With DFT (LDA), we obtain for orthorhombic calcium hydride a cell length a of 5.718 Å, a cell length b of 3.481 Å and a lattice constant c of 6.599 Å. In the lab, it shows a = 5.995, b = 3.598, c = 6.806 Å (293 K, diffraction, on the paper's own axes).
Calculations on orthorhombic perovskite SZO [Pnma, #62] with BEEF-vdW yield a cell volume per atom of 14.3 A^3/atom. Experimentally, it has a volume of 13.79 Å³/atom (diffraction).